According to PET-MAD-S 1.6 (machine-learned potential), a (110)-oriented Hg$_2$STe surface (I$\bar{4}$2d, No. 122) (8.8 Å film) has a specific surface energy of 0.19 J m-2.
According to GGA-PBEsol, a neutral P vacancy in Zr$_5$Pb$_3$P (P6$_3$/mcm, No. 193) (36-atom cell) has a density of states within about 0.4 eV of the Fermi energy of 0.592 states/eV per atom.
At the GGA-PBEsol level, Sc$_3$MnS$_4$ (Pm$\bar{3}$m, No. 221) shows an isotropic Poisson ratio (VRH) of 0.273, a longitudinal wave speed c$_L$ in a polycrystal of 6.701 km/s, a polycrystalline transverse sound velocity of 3.744 km/s and a Debye temperature from elastic constants of 483.9 K.
At the optB88-vdW level, a (100) film of RhPt5 (about 10 Å thick, with Ni for the outermost Pt) shows a magnetic moment of 0.51 μB per atom.
According to HSE, a Cl-on-F substitution (next to 1 Hf and 1 Li) in Li$_2$CaHfF$_8$ (I$\bar{4}$, No. 82) (1 in 32) has a substitution energy of 3.28 eV.
According to HSE, Ba$_2$LaNbO$_6$ (R$\bar{3}$, No. 148) has a theoretical max. energy gap near E$_F$ of 4.686 eV and a theoretical E$_{LUMO}$ − E$_{HOMO}$ of 4.686 eV.
At the HSE level, a Ge-on-O substitution (site 1 of 2) in orthorhombic perovskite SrZrO$_3$ (Pnma, No. 62) (1 in 24) shows a unit cell dimension a of 5.806 Å, a lattice constant b of 8.592 Å, a lattice constant c of 5.790 Å, an average distance from the dopant site to its 2 nearest neighbors of 2.566 Å and a ΔV/V (per-atom volumes) of 4.733 %.
According to r²SCAN, a neutral Ga vacancy in In$_5$GaP$_5$As (P3m1, No. 156) (48-atom cell) (remark: doubtful: the moment doesn't fit the electron count, so bands are partly filled on this k-mesh) has a cell spin magnetic moment of 1.667 Bohr magnetons and a maximum spin magnetic moment on a single atom of 0.356 Bohr magnetons.
At the r2SCAN+SOC level, Sc4PdGa3 (P4/mmm) (remark: doubtful: it includes the strain energy of another functional's geometry) shows an E$_f$ of -0.73 eV per atom.
According to HSE, a Co-on-Fe substitution in Rb$_3$FeO$_3$ (C2/m, No. 12) (1 in 6) has a theoretical max. energy gap near E$_F$ of 3.349 eV, a theoretical E$_{LUMO}$ − E$_{HOMO}$ of 3.349 eV, a cell spin magnetic moment of 1 Bohr magnetons and a maximum spin magnetic moment on a single atom of 3.876 Bohr magnetons.
At the PBEsol+D3(BJ) level, a (100)-oriented Se surface (Cmcm, No. 63) (12.4 Å film) (remark: doubtful) shows a density of states within about 0.2 eV of the Fermi energy of 0.257 states/eV per atom.
At the r2SCAN+D3(BJ)-ATM level, neutral Te on the Ag site (6-fold site) in Pt$_3$Ag$_3$Te$_8$ (R$\bar{3}$m, No. 166) (28-atom cell) shows a density of states within about 0.4 eV of the Fermi energy of 0.435 states/eV per atom.
At the r2SCAN+SOC level, a Cd-on-Pd substitution (site 6 of 7) in Pd$_{13}$B$_2$ (P$\bar{1}$, No. 2) (1 in 26) (remark: doubtful: it includes the strain energy of another functional's geometry) shows a substitution energy of -0.57 eV.
According to optPBE-vdW, a (010)-oriented GeSi$_3$C$_3$Sn surface (Amm2, No. 38) (6.9 Å film) (remark: doubtful: it includes the strain energy of another functional's geometry) has a specific surface energy of 1.44 J m-2.
According to PET-OMat-S (machine-learned potential), SrMgAu (Pnma, No. 62) has a bulk modulus K of 40 GPa.
At the HSE level, TaV$_2$Ga (P4/mmm, No. 123) shows an elastic stiffness coefficient c$_{33}$ of 303.7 GPa, an elastic stiffness coefficient c$_{44}$ of 81.08 GPa and an isotropic Poisson ratio (VRH) of 0.313.
At the r²SCAN level, a (110)-oriented ZrW$_2$MoN$_2$ surface (P4mm, No. 99) (8.5 Å film) shows a work function of 3.90 eV.
According to r²SCAN, a neutral vacancy on the titanium sublattice in a sheet of HfS$_6$SnTi (36-atom cell) has an EA of 5.67 eV.
According to HSE, a Si-on-Al substitution (13-fold site) in Ti$_6$Pt$_7$Al$_{16}$ (Fm$\bar{3}$m, No. 225) (1 in 16) has a substitution energy of 1.25 eV.
According to TM, a neutral N interstitial in Sr3GaO (Pm-3m) (40-atom cell, from the pure elements) (remark: doubtful: it includes the strain energy of another functional's geometry) has an E$_{form}$ of -0.48 eV.
According to r2SCAN+rVV10, C substituting for S (2-fold site) in stibnite Sb2S3 (Pnma) (1 in 24) (remark: doubtful: the moment doesn't fit the electron count, so bands are partly filled on this k-mesh) has a cell spin magnetic moment of 1.557 Bohr magnetons and a maximum spin magnetic moment on a single atom of 0.566 Bohr magnetons.
At the MACE-MPA-0 (machine-learned potential) level, a neutral O vacancy (next to 5 Ba and 1 La) in Ba$_3$LaO$_4$ (C2/m, No. 12) (32-atom cell, from the pure elements) shows an E$_{form}$ of 6.46 eV.
At the HSE level, a neutral Au vacancy in Na$_3$AuIn$_2$ (Fd$\bar{3}$m, No. 227) (24-atom cell, from the pure elements) (remark: doubtful: it includes the strain energy of another functional's geometry) shows an E$_{form}$ of 1.51 eV.
At the r2SCAN+SOC level, cubic BaNbO$_3$ shows a density of states within about 0.4 eV of the Fermi energy of 0.252 states/eV per atom.
At the HISS level, the (010) surface of Pb5CdS6 (C2/m) (18.5 Å film) shows a theoretical energy band gap of 1.36 eV.
At the r2SCAN+rVV10 level, a (010)-oriented LiPoO$_2$Br surface (P2$_1$/m, No. 11) (6.1 Å film) shows a theoretical energy band gap of 3.15 eV.
According to r²SCAN, Cd3Zn3Te4Se2 (Cm) has a m$_e$* of 0.10 mₑ.
In experiments on TaNi3 (Pmmn), the volume is 12.34 Å³/atom (diffraction). At the MACE-MPA-0 (machine-learned potential) level, TaNi$_3$ (Fmmm, No. 69) shows a V/N of 12.5 A^3/atom.
According to HSE, Ag$_2$CuAu$_3$I$_8$ (C2, No. 5) has a theoretical energy band gap of 0.00 eV.
At the HSE level, neutral In on the Te site in AgCuIn$_2$Se$_2$Te$_2$ (C2, No. 5) (32-atom cell, from the pure elements) (remark: doubtful: it includes the strain energy of another functional's geometry) shows an E$_{form}$ of 2.02 eV.
At the GGA-PBEsol level, a (101) thin film of CoIn$_2$ (about 8 Å thick, with Ni for the outermost Co) (remark: doubtful) shows a density of states within about 0.2 eV of the Fermi energy of 0.727 states/eV per atom.
According to r²SCAN, Cs$_2$TaBr$_3$ClI$_2$ (Fmm2, No. 42) has an E$_f$ of -1.57 eV per atom.